DFT results

cobalt niobium oxide CoNbO$_{4}$ (C2/m) | DFT-r2SCAN | V/N: 11.7 Å³ per atom [experimental value: volume = 11.76 Å³/atom (diffraction)]
sodium samarium telluride NaSmTe$_{2}$ (R$\bar{3}$m) | r2SCAN+rVV10 | V/N: 32.3 Å³ per atom
Ti2N2F (I4/mmm) | DFT-r2SCAN | V/N: 10.5 Å³ per atom
thallium cadmium hafnium fluoride TlCdHfF$_{7}$ (Cmcm) | DFT-r2SCAN | V/N: 16.0 Å³ per atom
Cd7 Cu16 Ge1 S8 Se24 Si8 (Cm) | r2SCANh | V/N: 21.5 Å³ per atom
iron (Fe) (Fm$\bar{3}$m), spin-restricted | DFT-r2SCAN | V/N: 9.9 Å³ per atom [experimental value: Fe (Fm-3m): volume = 11.58 Å³/atom (diffraction)]
Ga4Al2O9 (P-3c1) | DFT-r2SCAN | V/N: 9.3 Å³ per atom
indium tellurate (In$_{2}$TeO$_{6}$) (P321) | r2SCAN+rVV10 | V/N: 12.3 Å³ per atom
Bi1 F1 Nb2 O6 (Imma) | r2SCAN+rVV10 | V/N: 14.2 Å³ per atom
YAlGe (Cmcm) | DFT-r2SCAN | V/N: 20.3 Å³ per atom [experimental value: volume = 20.31 Å³/atom (diffraction)]
Zr$_{6}$PtBi$_{2}$ intermetallic (P$\bar{6}$2m) | DFT-r2SCAN | V/N: 22.8 Å³ per atom
Rb6HgS4 (P63mc) | r2SCAN+rVV10 | V/N: 33.2 Å³ per atom
zirconium aluminum nitride Zr$_{10}$Al$_{6}$N (P$\bar{3}$1m), spin-restricted | DFT-r2SCAN | V/N: 20.3 Å³ per atom
cadmium zinc beryllium oxide Cd$_{8}$ZnBe$_{7}$O$_{16}$ (I$\bar{4}$) | r2SCANh | V/N: 10.7 Å³ per atom
Ge7 Mn4 O4 S24 Si1 Sr8 (Cm) | DFT-r2SCAN | V/N: 23.5 Å³ per atom
Ba4Sr3Zn (Cm) | r2SCAN+rVV10 | V/N: 54.5 Å³ per atom